DFT results

1. Cr-Pd compound Cr3Pd in Pm-3n: DFT-r2SCAN density of states within about 0.2 eV of the Fermi level 1.400 states/eV per atom
2. ordered Zr0.5Hf0.5SeTe in P2/m: r2SCAN+rVV10+SOC volume 28 Å³/atom
3. Sc3Au2Zn2Sn2 in Cm: DFT-HSE06 energy of formation -0.6 eV/atom
4. Cl in Pbca, at 8 GPa: HSE06+D3 volume 20 Å³/atom; vs experiment: Cl (Cmce) at ambient pressure: volume = 28.35 Å³/atom (100 K, diffraction)
5. NiMoO3 (nickel molybdenum oxide) in R-3: GAM (remark: doubtful: it includes the strain energy of another functional's geometry) energy of formation -0.9 eV/atom
6. Cs2CaMn2Te4 (cesium calcium manganese telluride) in C2/m, +2.4% biaxial strain in the (010) plane: DFT-r2SCAN largest spin moment on one atom 4.322 μB, energy relative to the unstrained cell 4.993 meV/atom, mean in-plane stress, positive in tension 0.903 GPa
7. ordered CdSe0.5Te0.5 in P-4m2, +2% uniaxial strain along [100]: DFT-r2SCAN (remark: without LO-TO splitting) top optical phonon 165 cm-1
8. Ba-Sn-Bi compound Ba2SnBi2 in Immm: DFT-HSE06 (remark: doubtful: it includes the strain energy of another functional's geometry) energy of formation -0.8 eV/atom
9. Au-Pd-Ag compound Au2PdAg in Fm-3m: AM05 density of states within about 0.2 eV of the Fermi level 0.281 states/eV per atom, mean Fermi velocity 9.432 10⁵ m/s
10. As2 Se1 Te2 in R-3m: rVV10 bulk modulus 38 GPa
11. N in Immm: HSE06+D3 theoretical smallest direct gap 9.719 eV; vs experiment: N2 (Pa-3): optical gap = 8.5 eV (film, 6 K, VUV absorption)
12. KGaBr6 in P1: DFT-PBEsol (remark: doubtful: two programs disagree under PBEsol) hole mass (harmonic mean over directions) 3.408 m_e